DFT results

## MgSi₂P₂Cl₂ (R3m, #160)
r²SCAN+rVV10 results
a-axis lattice thermal conductivity at 300 K (r2SCAN, phonon BTE): 45.87 W/m-K
phonon thermal conductivity along b at 300 K from r²SCAN Boltzmann transport calculations: 45.87 W/m-K
c-axis lattice thermal conductivity at 300 K from the Boltzmann transport equation with r2SCAN: 1.00 W/m-K
phonon MFP at 50% of cumulative κ_L at 300 K from the Boltzmann transport equation with r2SCAN: 112.2 nm
isotope-pure κ_ph at T = 300 K, averaged over directions (BTE, r2SCAN): 32.01 W/m-K
four-phonon contribution to the total scattering rate of heat-carrying phonons at 300 K (BTE, r2SCAN): 9.0 %

## rock-salt InN (Fm-3m)
r2SCAN meta-GGA results
a-axis lattice thermal conductivity at 300 K (r2SCAN, phonon BTE): 14.48 W/m-K
phonon thermal conductivity along b at 300 K from r²SCAN Boltzmann transport calculations: 14.48 W/m-K
c-axis lattice thermal conductivity at 300 K from the Boltzmann transport equation with r2SCAN: 14.48 W/m-K
phonon MFP at 50% of cumulative κ_L at 300 K from the Boltzmann transport equation with r2SCAN: 55.8 nm
isotope-pure κ_ph at T = 300 K, averaged over directions (BTE, r2SCAN): 14.50 W/m-K
four-phonon contribution to the total scattering rate of heat-carrying phonons at 300 K (BTE, r2SCAN): 9.6 %
expt.: InN (P63mc): thermal conductivity 120 W/(m K) (295 K); InN (wurtzite, P63mc): thermal conductivity 1 W/(cm K) (300 K)

## Pr₂O₂S (P6₃/mmc, #194)
r²SCAN+rVV10 results
a-axis lattice thermal conductivity at 300 K (r2SCAN, phonon BTE): 16.66 W/m-K
phonon thermal conductivity along b at 300 K from r²SCAN Boltzmann transport calculations: 16.66 W/m-K
c-axis lattice thermal conductivity at 300 K from the Boltzmann transport equation with r2SCAN: 10.99 W/m-K
phonon MFP at 50% of cumulative κ_L at 300 K from the Boltzmann transport equation with r2SCAN: 66.5 nm
isotope-pure κ_ph at T = 300 K, averaged over directions (BTE, r2SCAN): 14.80 W/m-K
four-phonon contribution to the total scattering rate of heat-carrying phonons at 300 K (BTE, r2SCAN): 4.0 %

## WSeS (Pnnm, #58)
r²SCAN+D4 results
a-axis lattice thermal conductivity at 300 K (r2SCAN, phonon BTE): 62.19 W/m-K
phonon thermal conductivity along b at 300 K from r²SCAN Boltzmann transport calculations: 2.36 W/m-K
c-axis lattice thermal conductivity at 300 K from the Boltzmann transport equation with r2SCAN: 80.28 W/m-K
four-phonon contribution to the total scattering rate of heat-carrying phonons at 300 K (BTE, r2SCAN): 2.0 %
phonon MFP at 50% of cumulative κ_L at 300 K from the Boltzmann transport equation with r2SCAN: 190.9 nm
isotope-pure κ_ph at T = 300 K, averaged over directions (BTE, r2SCAN): 51.72 W/m-K

## BeO (P6₃mc, #186)
r2SCAN meta-GGA results
a-axis lattice thermal conductivity at 300 K (r2SCAN, phonon BTE): 339.75 W/m-K
phonon thermal conductivity along b at 300 K from r²SCAN Boltzmann transport calculations: 339.75 W/m-K
c-axis lattice thermal conductivity at 300 K from the Boltzmann transport equation with r2SCAN: 257.29 W/m-K
phonon MFP at 50% of cumulative κ_L at 300 K from the Boltzmann transport equation with r2SCAN: 95.3 nm
isotope-pure κ_ph at T = 300 K, averaged over directions (BTE, r2SCAN): 318.42 W/m-K
four-phonon contribution to the total scattering rate of heat-carrying phonons at 300 K (BTE, r2SCAN): 4.6 %
expt.: BeO (bromellite, P63mc): thermal conductivity 370 W/(m K) (in the basal plane); BeO (wurtzite, P63mc): thermal conductivity 260 W/(m K)

## SrCaZnP2 (Cmc21)
r2SCAN meta-GGA results
a-axis lattice thermal conductivity at 300 K (r2SCAN, phonon BTE): 4.16 W/m-K
phonon thermal conductivity along b at 300 K from r²SCAN Boltzmann transport calculations: 1.05 W/m-K
c-axis lattice thermal conductivity at 300 K from the Boltzmann transport equation with r2SCAN: 1.97 W/m-K
phonon MFP at 50% of cumulative κ_L at 300 K from the Boltzmann transport equation with r2SCAN: 19.6 nm
isotope-pure κ_ph at T = 300 K, averaged over directions (BTE, r2SCAN): 2.42 W/m-K
four-phonon contribution to the total scattering rate of heat-carrying phonons at 300 K (BTE, r2SCAN): 4.6 %

## Be₂Si₂AsP₃ (C2, #5)
r2SCAN meta-GGA results
a-axis lattice thermal conductivity at 300 K (r2SCAN, phonon BTE): 83.99 W/m-K
phonon thermal conductivity along b at 300 K from r²SCAN Boltzmann transport calculations: 80.44 W/m-K
c-axis lattice thermal conductivity at 300 K from the Boltzmann transport equation with r2SCAN: 85.04 W/m-K
phonon MFP at 50% of cumulative κ_L at 300 K from the Boltzmann transport equation with r2SCAN: 561.2 nm
isotope-pure κ_ph at T = 300 K, averaged over directions (BTE, r2SCAN): 83.28 W/m-K
four-phonon contribution to the total scattering rate of heat-carrying phonons at 300 K (BTE, r2SCAN): 4.9 %

## MoTe₂ (P6₃/mmc, #194)
r²SCAN+rVV10 results
a-axis lattice thermal conductivity at 300 K (r2SCAN, phonon BTE): 26.17 W/m-K
phonon thermal conductivity along b at 300 K from r²SCAN Boltzmann transport calculations: 26.17 W/m-K
c-axis lattice thermal conductivity at 300 K from the Boltzmann transport equation with r2SCAN: 2.42 W/m-K
phonon MFP at 50% of cumulative κ_L at 300 K from the Boltzmann transport equation with r2SCAN: 99.4 nm
isotope-pure κ_ph at T = 300 K, averaged over directions (BTE, r2SCAN): 19.52 W/m-K
four-phonon contribution to the total scattering rate of heat-carrying phonons at 300 K (BTE, r2SCAN): 3.0 %
expt.: thermal conductivity 19 W/(m K) (single crystal, in the basal plane, 300 K, beam-offset TDTR), thermal conductivity 2.5 W/(m K) (single crystal, along c, 300 K, TDTR)

## SnGeTe₂ (R3m, #160)
r²SCAN+rVV10 results
a-axis lattice thermal conductivity at 300 K (r2SCAN, phonon BTE): 4.52 W/m-K
phonon thermal conductivity along b at 300 K from r²SCAN Boltzmann transport calculations: 4.52 W/m-K
c-axis lattice thermal conductivity at 300 K from the Boltzmann transport equation with r2SCAN: 0.62 W/m-K
phonon MFP at 50% of cumulative κ_L at 300 K from the Boltzmann transport equation with r2SCAN: 34.1 nm
isotope-pure κ_ph at T = 300 K, averaged over directions (BTE, r2SCAN): 3.27 W/m-K
four-phonon contribution to the total scattering rate of heat-carrying phonons at 300 K (BTE, r2SCAN): 8.8 %

## Ba₄ZrO₆ (R-3c, #167)
r2SCAN meta-GGA results
a-axis lattice thermal conductivity at 300 K (r2SCAN, phonon BTE): 1.76 W/m-K
phonon thermal conductivity along b at 300 K from r²SCAN Boltzmann transport calculations: 1.76 W/m-K
c-axis lattice thermal conductivity at 300 K from the Boltzmann transport equation with r2SCAN: 2.69 W/m-K
phonon MFP at 50% of cumulative κ_L at 300 K from the Boltzmann transport equation with r2SCAN: 12.2 nm
isotope-pure κ_ph at T = 300 K, averaged over directions (BTE, r2SCAN): 2.07 W/m-K
four-phonon contribution to the total scattering rate of heat-carrying phonons at 300 K (BTE, r2SCAN): 10.0 %

## PtSnS₄ (P2/c, #13)
r²SCAN+rVV10 results
a-axis lattice thermal conductivity at 300 K (r2SCAN, phonon BTE): 1.70 W/m-K
phonon thermal conductivity along b at 300 K from r²SCAN Boltzmann transport calculations: 30.50 W/m-K
c-axis lattice thermal conductivity at 300 K from the Boltzmann transport equation with r2SCAN: 33.50 W/m-K
phonon MFP at 50% of cumulative κ_L at 300 K from the Boltzmann transport equation with r2SCAN: 103.9 nm
isotope-pure κ_ph at T = 300 K, averaged over directions (BTE, r2SCAN): 22.54 W/m-K
four-phonon contribution to the total scattering rate of heat-carrying phonons at 300 K (BTE, r2SCAN): 4.0 %

## Cs₃Al₃OSe₄S (P-1, #2)
r2SCAN meta-GGA results
a-axis lattice thermal conductivity at 300 K (r2SCAN, phonon BTE): 0.23 W/m-K
phonon thermal conductivity along b at 300 K from r²SCAN Boltzmann transport calculations: 0.37 W/m-K
c-axis lattice thermal conductivity at 300 K from the Boltzmann transport equation with r2SCAN: 1.25 W/m-K
phonon MFP at 50% of cumulative κ_L at 300 K from the Boltzmann transport equation with r2SCAN: 3.6 nm
isotope-pure κ_ph at T = 300 K, averaged over directions (BTE, r2SCAN): 0.56 W/m-K
four-phonon contribution to the total scattering rate of heat-carrying phonons at 300 K (BTE, r2SCAN): 18.0 %

## Be₂TeSe (P-4m2, #115)
r2SCAN meta-GGA results
a-axis lattice thermal conductivity at 300 K (r2SCAN, phonon BTE): 48.22 W/m-K
phonon thermal conductivity along b at 300 K from r²SCAN Boltzmann transport calculations: 48.22 W/m-K
c-axis lattice thermal conductivity at 300 K from the Boltzmann transport equation with r2SCAN: 36.98 W/m-K
phonon MFP at 50% of cumulative κ_L at 300 K from the Boltzmann transport equation with r2SCAN: 116.0 nm
isotope-pure κ_ph at T = 300 K, averaged over directions (BTE, r2SCAN): 64.03 W/m-K
four-phonon contribution to the total scattering rate of heat-carrying phonons at 300 K (BTE, r2SCAN): 6.0 %

## CsSbTe₄ (P2₁/c, #14)
r²SCAN+rVV10 results
a-axis lattice thermal conductivity at 300 K (r2SCAN, phonon BTE): 0.26 W/m-K
phonon thermal conductivity along b at 300 K from r²SCAN Boltzmann transport calculations: 0.19 W/m-K
c-axis lattice thermal conductivity at 300 K from the Boltzmann transport equation with r2SCAN: 0.23 W/m-K
phonon MFP at 50% of cumulative κ_L at 300 K from the Boltzmann transport equation with r2SCAN: 1.8 nm
isotope-pure κ_ph at T = 300 K, averaged over directions (BTE, r2SCAN): 0.23 W/m-K
four-phonon contribution to the total scattering rate of heat-carrying phonons at 300 K (BTE, r2SCAN): 19.9 %

## HgAs2 (P43212)
r2SCAN meta-GGA results
a-axis lattice thermal conductivity at 300 K (r2SCAN, phonon BTE): 1.24 W/m-K
phonon thermal conductivity along b at 300 K from r²SCAN Boltzmann transport calculations: 1.24 W/m-K
c-axis lattice thermal conductivity at 300 K from the Boltzmann transport equation with r2SCAN: 1.39 W/m-K
phonon MFP at 50% of cumulative κ_L at 300 K from the Boltzmann transport equation with r2SCAN: 33.6 nm
isotope-pure κ_ph at T = 300 K, averaged over directions (BTE, r2SCAN): 1.29 W/m-K
four-phonon contribution to the total scattering rate of heat-carrying phonons at 300 K (BTE, r2SCAN): 14.7 %

## Mg₂CdSeS₂ (Cmc2₁, #36)
r²SCAN+rVV10 results
a-axis lattice thermal conductivity at 300 K (r2SCAN, phonon BTE): 5.55 W/m-K
phonon thermal conductivity along b at 300 K from r²SCAN Boltzmann transport calculations: 6.27 W/m-K
c-axis lattice thermal conductivity at 300 K from the Boltzmann transport equation with r2SCAN: 7.46 W/m-K
phonon MFP at 50% of cumulative κ_L at 300 K from the Boltzmann transport equation with r2SCAN: 137.5 nm
isotope-pure κ_ph at T = 300 K, averaged over directions (BTE, r2SCAN): 6.58 W/m-K
four-phonon contribution to the total scattering rate of heat-carrying phonons at 300 K (BTE, r2SCAN): 13.6 %

## GaSi₂PO₂N₄ (I-42d, #122)
r2SCAN meta-GGA results
a-axis lattice thermal conductivity at 300 K (r2SCAN, phonon BTE): 47.73 W/m-K
phonon thermal conductivity along b at 300 K from r²SCAN Boltzmann transport calculations: 47.73 W/m-K
c-axis lattice thermal conductivity at 300 K from the Boltzmann transport equation with r2SCAN: 43.15 W/m-K
phonon MFP at 50% of cumulative κ_L at 300 K from the Boltzmann transport equation with r2SCAN: 282.3 nm
isotope-pure κ_ph at T = 300 K, averaged over directions (BTE, r2SCAN): 47.36 W/m-K
four-phonon contribution to the total scattering rate of heat-carrying phonons at 300 K (BTE, r2SCAN): 2.7 %

## Lu₄Zr₃O₁₂ (P-1, #2)
r2SCAN meta-GGA results
a-axis lattice thermal conductivity at 300 K (r2SCAN, phonon BTE): 4.68 W/m-K
phonon thermal conductivity along b at 300 K from r²SCAN Boltzmann transport calculations: 5.43 W/m-K
c-axis lattice thermal conductivity at 300 K from the Boltzmann transport equation with r2SCAN: 4.35 W/m-K
phonon MFP at 50% of cumulative κ_L at 300 K from the Boltzmann transport equation with r2SCAN: 53.6 nm
isotope-pure κ_ph at T = 300 K, averaged over directions (BTE, r2SCAN): 4.92 W/m-K
four-phonon contribution to the total scattering rate of heat-carrying phonons at 300 K (BTE, r2SCAN): 7.7 %

## CaPt₃O₆ (C2/m, #12)
r2SCAN meta-GGA results
a-axis lattice thermal conductivity at 300 K (r2SCAN, phonon BTE): 23.07 W/m-K
phonon thermal conductivity along b at 300 K from r²SCAN Boltzmann transport calculations: 27.61 W/m-K
c-axis lattice thermal conductivity at 300 K from the Boltzmann transport equation with r2SCAN: 10.00 W/m-K
phonon MFP at 50% of cumulative κ_L at 300 K from the Boltzmann transport equation with r2SCAN: 72.2 nm
isotope-pure κ_ph at T = 300 K, averaged over directions (BTE, r2SCAN): 19.18 W/m-K
four-phonon contribution to the total scattering rate of heat-carrying phonons at 300 K (BTE, r2SCAN): 5.0 %

## BiCuO₂ (P2₁/m, #11)
r²SCAN+rVV10 results
a-axis lattice thermal conductivity at 300 K (r2SCAN, phonon BTE): 5.84 W/m-K
phonon thermal conductivity along b at 300 K from r²SCAN Boltzmann transport calculations: 6.86 W/m-K
c-axis lattice thermal conductivity at 300 K from the Boltzmann transport equation with r2SCAN: 4.08 W/m-K
phonon MFP at 50% of cumulative κ_L at 300 K from the Boltzmann transport equation with r2SCAN: 50.7 nm
isotope-pure κ_ph at T = 300 K, averaged over directions (BTE, r2SCAN): 5.36 W/m-K
four-phonon contribution to the total scattering rate of heat-carrying phonons at 300 K (BTE, r2SCAN): 8.6 %

## CuAu3Ga3AlTe8 (P2)
r²SCAN+rVV10 results
a-axis lattice thermal conductivity at 300 K (r2SCAN, phonon BTE): 0.25 W/m-K
phonon thermal conductivity along b at 300 K from r²SCAN Boltzmann transport calculations: 0.92 W/m-K
c-axis lattice thermal conductivity at 300 K from the Boltzmann transport equation with r2SCAN: 0.72 W/m-K
phonon MFP at 50% of cumulative κ_L at 300 K from the Boltzmann transport equation with r2SCAN: 13.3 nm
isotope-pure κ_ph at T = 300 K, averaged over directions (BTE, r2SCAN): 0.64 W/m-K
four-phonon contribution to the total scattering rate of heat-carrying phonons at 300 K (BTE, r2SCAN): 25.2 %

## Mg3Bi2 (P42/nmc)
r2SCAN meta-GGA results
a-axis lattice thermal conductivity at 300 K (r2SCAN, phonon BTE): 3.11 W/m-K
phonon thermal conductivity along b at 300 K from r²SCAN Boltzmann transport calculations: 3.11 W/m-K
c-axis lattice thermal conductivity at 300 K from the Boltzmann transport equation with r2SCAN: 1.10 W/m-K
phonon MFP at 50% of cumulative κ_L at 300 K from the Boltzmann transport equation with r2SCAN: 20.4 nm
isotope-pure κ_ph at T = 300 K, averaged over directions (BTE, r2SCAN): 2.47 W/m-K
four-phonon contribution to the total scattering rate of heat-carrying phonons at 300 K (BTE, r2SCAN): 17.1 %
expt.: Mg3Bi2 (P-3m1): thermal conductivity 1.59 W/(m K) (in the basal plane, 295 K, less the electrons' part, PPMS thermal transport), thermal conductivity 2.36 W/(m K) (in the basal plane, 300 K, less the electrons' part, PPMS thermal transport)

## Na2In2Bi2Sb5As (Pmn21)
r2SCAN meta-GGA results
a-axis lattice thermal conductivity at 300 K (r2SCAN, phonon BTE): 1.44 W/m-K
phonon thermal conductivity along b at 300 K from r²SCAN Boltzmann transport calculations: 0.34 W/m-K
c-axis lattice thermal conductivity at 300 K from the Boltzmann transport equation with r2SCAN: 0.36 W/m-K
phonon MFP at 50% of cumulative κ_L at 300 K from the Boltzmann transport equation with r2SCAN: 12.4 nm
isotope-pure κ_ph at T = 300 K, averaged over directions (BTE, r2SCAN): 0.72 W/m-K
four-phonon contribution to the total scattering rate of heat-carrying phonons at 300 K (BTE, r2SCAN): 14.7 %

## CdZnSbAs (P2₁/c, #14)
r2SCAN meta-GGA results
remark: without scattering by electrons
a-axis lattice thermal conductivity at 300 K (r2SCAN, phonon BTE): 1.44 W/m-K
phonon thermal conductivity along b at 300 K from r²SCAN Boltzmann transport calculations: 1.02 W/m-K
c-axis lattice thermal conductivity at 300 K from the Boltzmann transport equation with r2SCAN: 1.40 W/m-K
isotope-pure κ_ph at T = 300 K, averaged over directions (BTE, r2SCAN): 1.29 W/m-K
max. principal κ_L (300 K, BTE, r2SCAN): 1.46 W/m-K